Calculated properties

crystal; space group; case; lab value; theory; result
InKSe2; No. 122; -; InKSe2 (C2/c): band gap 2.71 eV (film, UV/visible spectroscopy); HSE06@PBE; calculated band gap 2.12 eV
willemite-II silicon nitride; -; -3% biaxial strain parallel to (111); unstrained Si3N4 (P63/m): volume 10.42 Å³/atom (diffraction); MACE-MPA-0 (machine-learned potential); volume 9.3 Å³/atom